Simulation summary

At the r²SCAN level, TaCo in Pm3̄m, No. 221 (remark: not the ground state) shows a total magnetic moment per atom of 0.92 Bohr magnetons per atom.
According to LDA, Li₃RhO₄ in Cmmm, No. 65 (-2% biaxial strain in the (010) plane) has a total magnetic moment per atom of 0.00 Bohr magnetons per atom.
Experimentally, unstrained Co2MnGa (L21, Fm-3m) has a saturation moment per atom of 1.01 μB (spontaneous magnetisation at 4.2 or 5 K). According to LDA+SOC, full-Heusler Co₂MnGa (+0.8% uniaxial strain along [110]) has a total magnetic moment per atom of 1.01 Bohr magnetons per atom.
At the WC level, MoVFeAl in P4mm, No. 99 (on the lattice of MoMnFeAl) shows a total magnetic moment per atom of 0.44 Bohr magnetons per atom.
According to r²SCAN+SOC, V₂CrS₆ in P3̄1m, No. 162 has a total magnetic moment per atom of 0.45 Bohr magnetons per atom.
According to HSE06, CoTeO in P4/nmm, No. 129 has a total magnetic moment per atom of 1.00 Bohr magnetons per atom.
At the BEEF-vdW level, NbReSe₂Te₂ in P3m1, No. 156 shows a total magnetic moment per atom of 0.02 Bohr magnetons per atom.
At the HSE06 level, KTiF2Br2 in P4/mmm shows a total magnetic moment per atom of 0.17 Bohr magnetons per atom.
According to r²SCAN+D3(BJ), CaMgVI₆ in P312, No. 149 (+1% biaxial strain in the (0001) plane) has a total magnetic moment per atom of 0.33 Bohr magnetons per atom.
According to PBEsol, defect chalcopyrite MnGa₂Se₄ has a total magnetic moment per atom of 0.71 Bohr magnetons per atom.
Experiment gives MnB2 (P6/mmm) a saturation moment per atom of 0.19 μB (per Mn atom, corrected for Mn3B4 impurity). At the HISS level, AlB2-type MnB₂ shows a total magnetic moment per atom of 0.00 Bohr magnetons per atom.
At the rMS-RPBEl level, TlMnF₆ in R3̄, No. 148 shows a total magnetic moment per atom of 0.50 Bohr magnetons per atom.
According to r²SCAN, CrIr₃ in P2/m, No. 10 (remark: not the ground state) has a total magnetic moment per atom of 0.00 Bohr magnetons per atom.
At the SCAN+rVV10 level, CaTiZnGa in F4̄3m, No. 216 (on the lattice of CaScZnGa) shows a total magnetic moment per atom of 0.35 Bohr magnetons per atom.
According to HSE06, KLu₂FeSe₆ in R3̄, No. 148 has a total magnetic moment per atom of 0.31 Bohr magnetons per atom.
According to BLYP, La₂Ru₃Co in R3̄m, No. 166 has a total magnetic moment per atom of 0.13 Bohr magnetons per atom.
According to r²SCAN, MnNb₂Rh₃ in P4/mmm, No. 123 (remark: not the ground state) has a total magnetic moment per atom of 0.75 Bohr magnetons per atom.
At the EV93 level, NaBVO₄ in I4̄, No. 82 shows a total magnetic moment per atom of 0.14 Bohr magnetons per atom.
According to HSE12, Co7Ga in Fm-3m (remark: doubtful: the cell isn't fully relaxed) has a total magnetic moment per atom of 1.73 Bohr magnetons per atom.
Experimentally, unstrained Fe3Ge (Fm-3m) has a saturation moment per atom of 1.323 μB (saturation magnetisation). At the BEEF-vdW level, D03 Fe₃Ge (+1.2% uniaxial strain along [111]) shows a total magnetic moment per atom of 1.50 Bohr magnetons per atom.
According to PBEsol, Zr₄WCr in P4/mmm, No. 123 has a total magnetic moment per atom of 0.19 Bohr magnetons per atom.
At the MS-PBEl level, NiSnF₆ in R3̄, No. 148 (at 2.5 GPa) shows a total magnetic moment per atom of 0.25 Bohr magnetons per atom.
At the mBEEF level, rhombohedral V₂O₃ (+1% biaxial strain in the (11-20) plane) shows a total magnetic moment per atom of 0.80 Bohr magnetons per atom.
According to PBEsol, TiV₃C₂ in P3m1, No. 156 (on the lattice of TiTa3C2) has a total magnetic moment per atom of 0.10 Bohr magnetons per atom.
According to HSE06, MnIn₂ in P4/mmm, No. 123 has a total magnetic moment per atom of 1.30 Bohr magnetons per atom.
As measured, unstrained MnNi3 (Cu3Au type, Pm-3m) has a saturation moment per atom of 1.1 μB (0 K, ordered state). At the r²SCAN level, L12 MnNi₃ (+0.8% biaxial strain in the (001) plane) shows a total magnetic moment per atom of 1.39 Bohr magnetons per atom.
According to HSE06, Zr₃Ir₆Fe₂Co in C2/m, No. 12 (remark: doubtful: the cell isn't fully relaxed) has a total magnetic moment per atom of 0.86 Bohr magnetons per atom.
According to HSE06, Ti₃Pd₂Zn in P4mm, No. 99 has a total magnetic moment per atom of 0.24 Bohr magnetons per atom.
According to AM05+SOC, L12 CrNi₃ (+2% uniaxial strain along [001]) has a total magnetic moment per atom of 0.54 Bohr magnetons per atom.
At the r²SCAN+rVV10 level, Ca₂MnO₂Cl₂ in I4/mmm, No. 139 shows a total magnetic moment per atom of 0.70 Bohr magnetons per atom.
At the LDA level, Ti₄Co₂Al₃Ga₃ in I4/mmm, No. 139 shows a total magnetic moment per atom of 0.03 Bohr magnetons per atom.
At the HISS level, Mo₃TeS₈ in R3̄m, No. 166 shows a total magnetic moment per atom of 0.34 Bohr magnetons per atom.